Ti2TaMo3 (Cmmm), +2% uniaxial strain along [100], other dimensions held by DFT (PBEsol) → electronic density of states near the Fermi level (within about 0.2 eV) 1.471 states/eV per atom, E(ε) − E(0) 4.911 meV/atom, uniaxial stress (tension positive) 4.916 GPa
TiCu2Sb (P4/mmm) by DFT (PBEsol) → electronic density of states near the Fermi level (within about 0.2 eV) 0.442 states/eV per atom, mean Fermi speed 4.628 10⁵ m/s, G_Hill 64.90 GPa, Hill-averaged Young's modulus 167.7 GPa, elastic constant C11 215.9 GPa, elastic constant C12 113.1 GPa
ε-tantalum nitride (No. 189), at 8 GPa by optB86b-vdW → electronic density of states near the Fermi level (within about 0.2 eV) 0.094 states/eV per atom
intermetallic NbRu7 (No. 187) by r2SCAN meta-GGA → electronic density of states near the Fermi level (within about 0.2 eV) 0.842 states/eV per atom
intermetallic HfFe5 (No. 216), +1.2% uniaxial strain along [110] by HSE06 hybrid DFT → electronic density of states near the Fermi level (within about 0.2 eV) 0.196 states/eV per atom, electron spin polarization in an energy window around EF 30.09 %, maximum atom-resolved spin moment 3.180 μ_B, E(ε) − E(0) 1.396 meV/atom, uniaxial stress (tension positive) 2.642 GPa
intermetallic TiNbCo4Al2 (No. 25) by DFT-LDA (remark: doubtful: the average over energy may be far from the value at the Fermi level itself, and can even change the other way) → electronic density of states near the Fermi level (within about 0.2 eV) 0.987 states/eV per atom
L21 Co2FeSi, -1.2% uniaxial strain along [001] by HSE06 hybrid DFT → electronic density of states near the Fermi level (within about 0.2 eV) 0.115 states/eV per atom, electron spin polarization in an energy window around EF 100 %, maximum atom-resolved spin moment 3.310 μ_B, E(ε) − E(0) 1.351 meV/atom, uniaxial stress (tension positive) -3.245 GPa [observed: unstrained Co2FeSi (L2_1 full Heusler, Fm-3m): ordered moment = 2.6 μB (for Fe, 300 K, XMCD at L2)]
intermetallic YZrFeAl3 (No. 160) by HSE06 hybrid DFT → electronic density of states near the Fermi level (within about 0.2 eV) 0.521 states/eV per atom, electron spin polarization in an energy window around EF -9.60 %, maximum atom-resolved spin moment 3.267 μ_B
tin (No. 189) by mBEEF → electronic density of states near the Fermi level (within about 0.2 eV) 0.550 states/eV per atom
intermetallic MnNi7 (No. 225) by OFR2 → electronic density of states near the Fermi level (within about 0.2 eV) 1.056 states/eV per atom, electron spin polarization in an energy window around EF -61.39 %, maximum atom-resolved spin moment 3.394 μ_B
intermetallic Zr5In3 (No. 65) by AM05 → electronic density of states near the Fermi level (within about 0.2 eV) 0.923 states/eV per atom
In2B3P5 (No. 44) by r2SCAN meta-GGA → electronic density of states near the Fermi level (within about 0.2 eV) 0.069 states/eV per atom
WRu3N4 (tungsten ruthenium nitride) (No. 156), on the lattice of WMo3N4 by MS0 → electronic density of states near the Fermi level (within about 0.2 eV) 0.584 states/eV per atom
Al3B2P3N2 (No. 160) by HSE06 hybrid DFT → electronic density of states near the Fermi level (within about 0.2 eV) 0.065 states/eV per atom
intermetallic VTa4 (No. 166) by HSEsol+SOC → electronic density of states near the Fermi level (within about 0.2 eV) 1.145 states/eV per atom
BaLiCuSi (barium lithium copper silicide) (No. 160) by DFT (PBEsol) → electronic density of states near the Fermi level (within about 0.2 eV) 0.396 states/eV per atom, mean Fermi speed 4.582 10⁵ m/s, G_Hill 23.08 GPa, Hill-averaged Young's modulus 59.26 GPa, elastic constant C11 109.9 GPa, elastic constant C12 21.32 GPa
Sn2CSi (R3m) by HSE06 hybrid DFT (remark: doubtful) → electronic density of states near the Fermi level (within about 0.2 eV) 0.267 states/eV per atom
intermetallic La2NiPd (No. 123) by HSE06 hybrid DFT → electronic density of states near the Fermi level (within about 0.2 eV) 0.661 states/eV per atom
intermetallic PdAg5 (No. 65), +1.6% biaxial strain in the (100) plane by r2SCAN meta-GGA → electronic density of states near the Fermi level (within about 0.2 eV) 0.252 states/eV per atom, E(ε) − E(0) 2.480 meV/atom, average in-plane stress (tensile positive) 1.442 GPa
CoPtSe4 (cobalt platinum selenide) (No. 10), +3% uniaxial strain along [010], other dimensions held by SG4 → electronic density of states near the Fermi level (within about 0.2 eV) 0.341 states/eV per atom
YGa2Ge2 (P-3m1), on the lattice of YAl2Ge2 by DFT (PBEsol) → electronic density of states near the Fermi level (within about 0.2 eV) 0.346 states/eV per atom, Drude plasma energy ħω_p averaged over directions 4.774 eV, free-carrier plasma energy in the ab plane 5.354 eV, intraband plasma energy for polarisation parallel to the c axis 3.323 eV, orientationally averaged ρλ figure of merit 17.01 10⁻¹⁶ Ω m², ρ0λ within the basal plane 13.85 10⁻¹⁶ Ω m²
hexagonal Sc3In (No. 194) by r2SCAN+SOC → electronic density of states near the Fermi level (within about 0.2 eV) 1.780 states/eV per atom
intermetallic MoNb6Pd (No. 139) by r2SCAN meta-GGA → electronic density of states near the Fermi level (within about 0.2 eV) 0.732 states/eV per atom
intermetallic RuIr (No. 129) by HSE06 hybrid DFT → electronic density of states near the Fermi level (within about 0.2 eV) 0.714 states/eV per atom, mean Fermi speed 7.807 10⁵ m/s
CsCl-type CaPd (No. 221) by BLYP → electronic density of states near the Fermi level (within about 0.2 eV) 0.384 states/eV per atom
intermetallic ScPtCo2 (No. 123), at 10 GPa by r2SCAN meta-GGA → electronic density of states near the Fermi level (within about 0.2 eV) 0.481 states/eV per atom, mean Fermi speed 3.589 10⁵ m/s, electron spin polarization in an energy window around EF -79.85 %, maximum atom-resolved spin moment 1.621 μ_B
intermetallic Co2Fe3 (No. 12), +1.2% biaxial strain in the (001) plane by optB88-vdW → electronic density of states near the Fermi level (within about 0.2 eV) 0.837 states/eV per atom, electron spin polarization in an energy window around EF -61.42 %, maximum atom-resolved spin moment 2.563 μ_B
intermetallic La3FeIn (No. 99) by r2SCAN meta-GGA → electronic density of states near the Fermi level (within about 0.2 eV) 0.837 states/eV per atom
CoAlSi (cobalt aluminum silicide) (No. 11), at 6 GPa by r2SCAN meta-GGA → electronic density of states near the Fermi level (within about 0.2 eV) 0.441 states/eV per atom
YNiP2 (yttrium nickel phosphide) (No. 119) by LDA (VWN) → electronic density of states near the Fermi level (within about 0.2 eV) 0.315 states/eV per atom, mean Fermi speed 6.034 10⁵ m/s
intermetallic Ta4NiAl (No. 97), on the lattice of Zr4NiAl by DFT-LDA → electronic density of states near the Fermi level (within about 0.2 eV) 0.987 states/eV per atom
MoPtSe4 (molybdenum platinum selenide) (No. 187) by DFT (PBEsol) → electronic density of states near the Fermi level (within about 0.2 eV) 0.545 states/eV per atom